Calculated properties

compound  symmetry  case  functional  remark  bulk modulus [GPa]  experimental value
Pb6C5Ge  Cm  -  PET-OMat-S (machine-learned potential)  -  69  -
rocksalt lead monotelluride  -  -  GFN1-xTB (tight binding)  -  97  bulk modulus = 40.1 GPa
ordered Mg0.5Zn0.5SnO3  R3  -  PET-OMAD-S (machine-learned potential)  -  152  -
Hf4ZnPbC2  P-6m2  -  MACE-MPA-0 (machine-learned potential)  -  129  -
titanium trisulphide  P21/m  -  optB88-vdW  -  46  -
ordered HfGe0.5Si0.5Te  P-4m2  -  PET-MAD-S 1.6 (machine-learned potential)  doubtful: it relaxed to a cell whose proportions differ from the given one's by over 8%  39  -
Li3AuBr4  I4/mmm  -  PET-MAD-S 1.6 (machine-learned potential)  -  33  -
Ga4P2AsSb  P-42m  -  GFN1-xTB (tight binding)  -  63  -
bcc elemental tantalum  -  -  CHGNet 0.3.0 (machine-learned potential)  -  195  bulk modulus = 205.7 GPa (isothermal, piston-cylinder compression)
Sc2CN  P4/mmm  -  PET-MAD-S 1.6 (machine-learned potential)  -  169  -
HgY  Pm-3m  on the lattice of MgY  DFT (PBE)  -  50  -
In8TeSSe6  R3m  -  PBE+D3(BJ)  -  26  -
CsCl-type SiCo  Pm-3m  -  MACE-MPA-0 (machine-learned potential)  doubtful: the cell is unstable against strain in DFT  264  SiCo (P213): bulk modulus = 207 GPa
CuZnS2  P-4m2  -  DFT (PBEsol)  -  86  -
Mg2CdCaTe4  Cm  -  DFT (PBEsol)  -  33  -
Hf5CAs4  R-3m  -  MACE-MPA-0 (machine-learned potential)  -  146  -